{"formula": "BrCN3Y2", "sg": "Cmmm", "case": "germanium substitutional on nitrogen (next to 4 Y), 1 of 12 replaced", "xc": "DFT (PBE)", "average distance from the dopant site to its 4 nearest neighbors [Å]": 2.745, "volume change per atom [%]": 12.07}
{"formula": "CrTa3Te8", "case": "nanosheet", "xc": "r2SCAN meta-GGA", "remark": "not the ground state; doubtful: it includes the strain energy of another functional's geometry", "ΔE_f [eV atom⁻¹]": -0.33}
{"formula": "HfPtSi", "sg": "Pnma", "xc": "DFT (PBEsol)", "lattice parameter a [Å]": 6.525, "lattice constant b [Å]": 3.865, "c [Å]": 7.493, "mass per unit volume [g/cm³]": 14.12, "average distance from each atom to its closest neighbor [Å]": 2.547, "minimum interatomic distance [Å]": 2.461, "experiment": "a = 6.55, b = 3.881, c = 7.505 Å (quoted from experiment, on the paper's own axes)"}
{"formula": "ordered AlAs0.75P0.25", "sg": "P-43m", "xc": "PW91+SOC", "directionally averaged hole effective mass (harmonic mean) [mₑ]": 0.254}
{"formula": "Li4Cd2SiGeO8", "sg": "Pm", "case": "neutral Li vacancy (site 1 of 2), 32-atom cell", "xc": "r²SCAN+D3(BJ)-ATM", "total magnetic moment per cell [μB]": 1, "largest local spin magnetic moment μ_spin [μB]": 0.188}
{"formula": "InSe", "sg": "R3m", "case": "nanosheet, 1-layer", "xc": "DFT (PBE)", "m_e* [mₑ]": 0.19}
{"formula": "CdH2O2", "sg": "P-3m1", "case": "nanosheet, 2-layer slab", "xc": "rev-vdW-DF2", "electron affinity (EA) [eV]": 2.64}
{"formula": "GeN4Si2", "sg": "P21/m", "xc": "GFN1-xTB (tight binding)", "atomic volume [Å³/atom]": 11.8}
{"formula": "chalcopyrite AgInSe2", "sg": "I-42d", "case": "(110) surface plane, film thickness 6.4 Å", "xc": "PBE+D3", "remark": "doubtful: it includes the strain energy of another functional's geometry", "surface energy σ [J/m2]": 0.52}
{"formula": "Mo2NbS8W", "sg": "Pmm2", "xc": "revTPSS", "near-Fermi-level density of states (DOS, window half-width ≈ 0.4 eV) [states/eV per atom]": 0.236}
{"formula": "C2Hf2N3NbTi2", "sg": "Imm2", "xc": "SevenNet-0 (machine-learned potential)", "ΔE_f [eV atom⁻¹]": -1.39}
{"formula": "HfO6Sr2Ti", "sg": "Fm-3m", "xc": "MACE-MPA-0 (machine-learned potential)", "ΔE_f [eV atom⁻¹]": -3.40}